Simulation summary

| Crystal | Symmetry | Case | lab value | Functional | Remark | Result |
|---|---|---|---|---|---|---|
| Si7C | Amm2 | -3% biaxial strain in the (010) plane, other dimensions held | - | HSE | - | computed energy gap 0.00 eV |
| rhombohedral perovskite LaGaO3 | - | +1.2% biaxial strain in the (0001) plane | unstrained LaGaO3 (orthorhombic perovskite, Pnma): band gap = 4.4 eV | HSE12s | - | computed energy gap 5.62 eV |
| SrCaS6 | P-4 | - | - | BEEF-vdW | - | Hill-averaged shear modulus GH 15.21 GPa; Hill-averaged Young's modulus 39.84 GPa; frequency of the highest optical mode at Γ in the computed cell 443.3 1/cm; energy of mixing ΔE_mix (reference states: SrS3 and CaS3, both in space group P-421m) 1.594 meV/atom; VRH Poisson's ratio 0.310; longitudinal wave velocity of the polycrystalline aggregate 4.318 km s⁻¹ |
| Ti2S2SeTe | P3m1 | - | - | optB88-vdW | - | V/N 22.6 A^3/atom |
| RuRh4Al5 | P4/mmm | - | - | HSEsol | - | computed energy gap 0.00 eV |
| RuRh3Al4 | P4/mmm | - | - | LDA | - | density of states N(E) averaged over approximately EF ± 0.2 eV 0.226 states/eV per atom |
| Ca2AsPS6 | R3 | -1% biaxial strain in the (0001) plane | - | r2SCAN+D3(BJ) | - | lowest optical phonon frequency at Γ (imaginary shown as negative) 41.05 1/cm |
| CaZn3Se3Te | R3m | - | - | r²SCAN | - | mass per unit volume 4.610 g/cc; mean NN distance 2.509 Å; cell parameter a 4.201 Å; unit-cell edge length c 42.47 Å; mean Ca-site bond distance (CN = 4) 2.826 Å |
| InZnRhO4 | Imma | - | - | GGA-PBEsol | - | formation energy from the elements -1.25 eV/atom |
| LaNi2P2 | I4/mmm | - | - | HSE | - | formation energy from the elements -1.10 eV/atom |
| Pt2Au | P-3m1 | - | - | HSE12 | - | computed energy gap 0.00 eV |
| Cu2FeSiSe4 | Fmm2 | - | - | r²SCAN | doubtful: it includes the strain energy of another functional's geometry | formation energy from the elements -0.37 eV/atom |
| FeCo2PdN | P4/mmm | +1.12% shear strain between [110] and [001] | - | optB86b-vdW | - | density of states N(E) averaged over approximately EF ± 0.2 eV 0.947 states/eV per atom; spin polarization P close to the Fermi level -60.79 %; largest local magnetic moment (spin contribution) 2.645 μ_B; energy difference ΔE with respect to the unstrained lattice 0.350 meV/atom; shear stress σs 0.909 GPa |
| HfZrNi4 | F-43m | - | - | TM | - | V/N 13.5 A^3/atom |
| Sr2Zn4AlGaGe2 | Amm2 | - | - | PET-OMAD-S (machine-learned potential) | - | lowest optical phonon frequency at Γ (imaginary shown as negative) 58.37 1/cm |
| CuGeAsTe | R3m | - | - | r²SCAN | - | V/N 24.5 A^3/atom |
| MgCrO4 | Cmcm | - | volume = 11.78 Å³/atom (diffraction) | r²SCAN | - | V/N 12.1 A^3/atom |
| CaMgScIn | F-43m | - | - | GGA-PBEsol | - | density of states N(E) averaged over approximately EF ± 0.2 eV 0.667 states/eV per atom; average band velocity magnitude at EF 2.888 10⁵ m/s; Hill-averaged shear modulus GH 30.65 GPa; Hill-averaged Young's modulus 75.75 GPa; second-order elastic constant C11 67.56 GPa; second-order elastic constant C12 37.83 GPa |
| AcGaF6 | R-3m | at 16 GPa | - | r²SCAN | - | V/N 11.5 A^3/atom |
| NaK2Cl3 | I4/mmm | - | - | PET-OMat-S (machine-learned potential) | - | V/N 29.7 A^3/atom |
| Ruddlesden-Popper Sr2TiO4 | I4/mmm | - | volume = 13.58 Å³/atom (diffraction) | MACE-MPA-0 (machine-learned potential) | - | V/N 14.0 A^3/atom |
| LaNbO4 | P2/c | - | - | MACE-MPA-0+D3(BJ) (machine-learned potential) | - | formation energy from the elements -3.31 eV/atom |
| HfZrNi2 | Amm2 | - | - | WC | - | density of states N(E) averaged over approximately EF ± 0.2 eV 0.639 states/eV per atom; average band velocity magnitude at EF 3.237 10⁵ m/s |
| NaVCl3 | P63/mmc | - | - | PBEsol+SOC | not the ground state | net magnetization 0.60 μ_B/atom |
| Ti3C2N | P-3m1 | on the lattice of Zr3C2N | - | HSEsol+SOC | - | density of states N(E) averaged over approximately EF ± 0.2 eV 0.215 states/eV per atom |
| TaZn6Al | P4/mmm | - | - | GGA-PBEsol | - | bulk modulus B 112 GPa |
| TiPtPd | P4/nmm | - | - | MACE-MPA-0 (machine-learned potential) | - | lowest optical phonon frequency at Γ (imaginary shown as negative) 72.98 1/cm |
| Ti2RhC | P63/mmc | - | - | GGA-PBEsol | - | V/N 12.4 A^3/atom |
| Cd2HgZnTe4 | Pmm2 | - | - | HSE | without LO-TO splitting | highest Γ-point phonon frequency 169 1/cm |
| NaLi2YP2 | P-3m1 | - | - | TASK | - | hole effective mass mh* harmonically averaged over directions 0.362 mₑ |
| Mg3ZnO4 | Pm-3m | -4.5% uniaxial strain along [111], other dimensions held | - | r²SCAN | - | energy difference ΔE with respect to the unstrained lattice 23.05 meV/atom; stress along the uniaxial loading direction (positive for tension) -17.30 GPa |
| BaSrPb4Te6 | C2/m | - | - | HSE | - | computed min. direct gap 1.829 eV |